First-principles data

When SSe5Te2Ti4 (space group Pm) is calculated with LDA, the density of states within about 0.4 eV of the Fermi level is 0.610 states/eV per atom.
When GeO2Sn (space group Cm) is calculated with rev-vdW-DF2, the lattice constant a is 4.949 Å, the lattice constant b is 4.592 Å, the lattice constant c is 11.66 Å, the density is 5.599 g/cm³, the mean distance to the nearest neighbour is 2.055 Å and the β of the conventional cell is 91.50 °.
When Al2Zn (space group P-3m1) (-1% isotropic strain within the (0001) plane) is calculated with GGA-PBE, the lattice constant a is 2.797 Å, the mean distance to the nearest neighbour is 2.797 Å and the shortest distance from Zn to its first shell of neighbours is 2.797 Å.
We ran LAK on Ge2PbSi (space group Pmm2) (uniaxial [100] strain of +3%) (remark: doubtful) and found that its density of states within about 0.2 eV of the Fermi level is 0.044 states/eV per atom.
We ran GGA-PBE on C2NbTa (space group R-3m) and found that its formation energy is -0.6 eV/atom.
In experiments on ZnSe (P63mc), the volume is 22.39 Å³/atom (diffraction). We ran GGA-PBEsol on wurtzite zinc monoselenide (space group P63mc) and found that its volume is 22 Å³/atom.
When Cl6CsRbSn (space group F-43m) is calculated with PBE0@PBE, the calculated smallest direct gap is 4.674 eV.
When AlGa2N4Y (space group Pm) is calculated with GGA-PBE, the bulk modulus is 148 GPa.
We ran r²SCAN on N6NbTa5 (space group Cm) (uniaxial [100] strain of +2%) and found that its volume is 11 Å³/atom.
When AlC2Hf4Si (space group Pm) (at a pressure of 20 GPa) is calculated with r²SCAN, the calculated band gap is 0.0 eV.
We ran PBE+U on CoMgMo2O8 (space group C2/m) and found that its volume is 14 Å³/atom.
When LaLuO3 (space group P-3m1) is calculated with MACE-MPA-0 (machine-learned potential), the volume is 15 Å³/atom.